r2SCAN meta-GGA predicts that MnAu5 (P-62m) (at 3 GPa) has a (V − V_0)/V_0 of -1.999 %.
PET-OMAD-S (machine-learned potential) predicts that Ga4AlN4P (R3m) has a lowest zone-centre optic mode frequency (negative when imaginary) of 71.29 cm⁻¹.
vdW-DF-cx predicts that vanadium(III) fluoride (Pm-3m, cubic) has a net spin moment of 0.50 μB per atom.
r2SCAN meta-GGA gives SrCa5P3At3 (Cm) (at 4.5 GPa) a computed bandgap energy of 1.81 eV.
HISS gives Nb3Mo3PtAl (Pmm2, orthorhombic) a computed bandgap energy of 0.00 eV.
SOGGA gives Ca2In4S5O3 (Cm, monoclinic) (remark: doubtful: it includes the strain energy of another functional's geometry) an E_mix (ref. CaIn2O4 and CaIn2S4, both Fd-3m) of 42.60 meV atom⁻¹.
r2SCAN meta-GGA gives NiPt2Cu2Ga (P2/m, monoclinic) a density of electronic states g(E) within roughly 0.4 eV on either side of the Fermi level of 0.471 states/eV per atom, a highest Γ-point phonon frequency of the simulation cell of 248.5 cm⁻¹ and an E_mix (ref. Ni3Cu2Ga and Pt3Cu2Ga, both Cmmm) of -21.05 meV atom⁻¹.
r2SCAN meta-GGA gives InAl2N2P (Cm, monoclinic) a cell length a of 6.037 Å, a b of 3.479 Å, a lattice constant c of 8.707 Å, a ρ of 4.136 g cm⁻³, an average nearest-neighbor distance ⟨d_NN⟩ of 2.049 Å and an average distance from In to its 4 nearest neighbors of 2.162 Å.
When LaRhSi (cubic, P213) is measured, the band gap is 0 eV (a metal, no gap). DFT (PBEsol) predicts that LaRhSi (P4/nmm, tetragonal) has a computed bandgap energy of 0.00 eV.
r2SCAN+rVV10 gives Cs2KRuH6 (Fm-3m, cubic) (remark: doubtful: the result may have an error that comes from the set-up or the analysis) a maximum local spin moment of 0.637 Bohr magnetons.
r2SCAN meta-GGA gives HfNbWC2 (R3m, rhombohedral) a formation energy per atom of -0.60 eV per atom.
DFT-LDA predicts that silicon monosulfide (Cmc21, orthorhombic) has a lowest zone-centre optic mode frequency (negative when imaginary) of 73.60 cm⁻¹.
HSE06 hybrid DFT gives KAg2SbSe4 (I-42m) a computed bandgap energy of 1.09 eV.
r2SCAN meta-GGA gives BaCaPt2N2 (P-4m2, tetragonal) an atomic volume of 18.8 Å³/atom.
DFT-LDA gives Zr2Pt2GePb (R3m, rhombohedral) a computed bandgap energy of 0.90 eV.
DFT (PBEsol) gives AuBO2 (I-42d, tetragonal) a formation energy per atom of -1.09 eV per atom.
r2SCAN+D3(BJ)-ATM gives K2CdSnO4 (I-4, tetragonal) (remark: without LO-TO splitting) a maximum zone-center phonon frequency (no LO-TO splitting) of 672 cm⁻¹.
r2SCAN meta-GGA predicts that BaMnSO (P21/m, monoclinic) (remark: doubtful) has a hole eff. mass (directional harmonic avg.) of 3.022 m₀.
DFT (PBEsol) predicts that TaMoW3 (I4mm, tetragonal) has a C33 of 492.7 GPa, a C44 of 127.7 GPa, a direction-averaged Drude plasma frequency of 6.288 eV, an ω_p (basal plane) of 6.435 eV, a bulk resistivity × MFP, directional mean of 11.23 10⁻¹⁶ Ω m² and an ab-plane ρ × λ of 10.74 10⁻¹⁶ Ω m².
AM05 gives Mg2AuGaSe4 (I-42m, tetragonal) a formation energy per atom of -0.72 eV per atom.
r2SCAN+rVV10 predicts that Pb2Br2ICl (Pm, monoclinic) has an atomic volume of 36.0 Å³/atom.
DFT (PBEsol) gives In7P3AsSb3 (R3m, rhombohedral) a C44 of 21.36 GPa, a Poisson's ratio (Hill) of 0.303, a Vickers hardness predicted by an empirical model of 3.575 GPa, a polycrystalline longitudinal sound velocity of 3.950 km/s, an aggregate shear-wave velocity V_S of 2.102 km/s and a θ_D^el of 226.1 K.
r2SCAN meta-GGA predicts that Ga2Al3N5 (I4/mmm, tetragonal) (at 6 GPa) (remark: doubtful: the result may have an error that comes from the set-up or the analysis) has a lowest zone-centre optic mode frequency (negative when imaginary) of 146.2 cm⁻¹.
When unstrained CeO2 (cubic fluorite, Fm-3m) is measured, the smallest direct gap is 3.27 eV (powder, UV-vis absorption). LDA (VWN) gives ceria (CeO2) (Fm-3m) (+1.5% biaxial strain in the (111) plane) a computed direct gap E_g,dir of 1.971 eV.
DD-r2SCANH gives In4AlP3As2 (R3m, rhombohedral) a computed bandgap energy of 1.30 eV.
DFT-LDA gives CoPt8 (I4/mmm, tetragonal) (at 15 GPa) a net spin moment of 0.40 μB per atom.
SCAN gives CdZnHg2STe3 (Amm2) (-1.6% biaxial strain in the (001) plane) a computed bandgap energy of 0.00 eV.
HSE06 hybrid DFT gives RbNa2H3 (Immm, orthorhombic) a computed direct gap E_g,dir of 4.176 eV.
r2SCAN+D3(BJ) predicts that HfTe2S (P21/m, monoclinic) has a ρ of 7.630 g cm⁻³, an average nearest-neighbor distance ⟨d_NN⟩ of 2.701 Å, a cell length a of 5.458 Å, a b of 3.781 Å, a lattice constant c of 10.03 Å and an angle between the a and c axes of the conventional cell of 101.6 °.
TASK gives AgIn2SbS2 (I-4m2, tetragonal) a hole eff. mass (directional harmonic avg.) of 0.174 m₀.
HSE06 hybrid DFT predicts that hexagonal close-packed lutetium (+1% biaxial strain in the (11-20) plane) (remark: without LO-TO splitting) has a maximum zone-center phonon frequency (no LO-TO splitting) of 119 cm⁻¹.
DFT-LDA predicts that CdSb2 (Pna21, orthorhombic) has an atomic volume of 33.8 Å³/atom.